Simulation summary

white phosphorus [P-1, #2] (external pressure of 1.5 GPa) was studied in rVV10 (remark: without LO-TO splitting), where its highest optical phonon frequency at Γ equals 584 cm⁻¹. When P (orthorhombic A17 black phosphorus, Cmce) at ambient pressure is measured, the highest zone-centre phonon is 467 cm⁻¹ (Raman).
Within HSE06, YRu2GeSi [I4mm] (+3% biaxial strain in the (001) plane) (remark: without LO-TO splitting) is found to have a highest optical phonon frequency at Γ of 369 cm⁻¹.
In3Ga2P3As2 [R3m] was studied in MACE-MPA-0 (machine-learned potential), where its isotropic shear modulus μ (Hill approximation) equals 27.03 GPa, its E<sub>Hill</sub> equals 70.86 GPa, its elastic tensor component C<sub>11</sub> equals 102.8 GPa, its elastic tensor component C<sub>12</sub> equals 43.76 GPa, its elastic tensor component C<sub>13</sub> equals 37.84 GPa and its elastic tensor component C<sub>33</sub> equals 117.7 GPa.
Within r2SCAN0, CdHgZn<sub>2</sub>Se<sub>4</sub> [I-4, #82] is found to have a calculated direct band gap of 2.239 eV.
Within TM, CsIrS2 [R3m] is found to have a V/N of 22.1 Å³ per atom.
Within r2SCAN, BeZnTeS [Pm, #6] is found to have an average distance between Te and its 4 nearest neighbours of 2.500 Å and an average distance between S and its 4 nearest neighbours of 2.292 Å.
Within HSE06, Ga<sub>2</sub>Al<sub>2</sub>N<sub>3</sub>As [Cmm2, #35] (lattice fixed to that of Ga<sub>2</sub>Al<sub>2</sub>N<sub>3</sub>P) is found to have a calculated VBM–CBM gap of 0.30 eV.
Within PBEsol, Ti<sub>6</sub>W<sub>3</sub>NiPd<sub>2</sub> [Immm, #71] is found to have a heat of formation of -0.27 eV atom⁻¹.
Within PBEsol, Na<sub>2</sub>Li<sub>2</sub>ZrO<sub>4</sub> [C2/m, #12] is found to have a heat of formation of -2.34 eV atom⁻¹.
Cu3TaS2Te2 [Cmm2] (-1.5% uniaxial strain along [010]) was studied in r2SCAN, where its first-shell S bond distance (max.) equals 2.358 Å and its average Poisson strain equals 0.273 %.
HfZrSe2Te2 [P3m1] was studied in optB88-vdW, where its elastic tensor component C<sub>33</sub> equals 35.50 GPa, its elastic tensor component C<sub>44</sub> equals 8.94 GPa and its ν<sub>VRH</sub> equals 0.248.
Al<sub>2</sub>Te<sub>5</sub> [Cmc2<sub>1</sub>, #36] (ε<sub>biax</sub> = +2% in the (001) plane, all other strains zero) was studied in HSE06+D3, where its softest optical mode frequency at q = 0 (negative if unstable) equals -29.02 cm⁻¹.
Within PBEsol, Fe<sub>5</sub>Al<sub>3</sub> [Im-3m, #229] is found to have a heat of formation of -0.27 eV atom⁻¹.
NbAs<sub>2</sub> (niobium diarsenide) [C2/m, #12] (-1.5% isotropic strain within the (100) plane) was studied in r2SCAN, where its first-shell As bond distance (max.) equals 3.081 Å and its out-of-plane strain normal to (100) equals 0.843 %.
Within r2SCAN, GeO<sub>2</sub> (germania) [Pna2<sub>1</sub>, #33] (-1% [100] uniaxial strain) is found to have a V/N of 15.3 Å³ per atom. Experiment gives unstrained GeO2 (P42/mnm) a volume of 9.26 Å³/atom (diffraction).
BiSc$_{2}$NaO$_{6}$ [R3] was studied in PBEsol, where its softest optical mode frequency at q = 0 (negative if unstable) equals 141.7 cm⁻¹, its mean electronic dielectric constant ε<sub>∞</sub> equals 5.041, its isotropically averaged refractive index n(λ → ∞) equals 2.245 and its birefringence n<sub>∥</sub> − n<sub>⊥</sub> relative to the optic axis equals -0.094.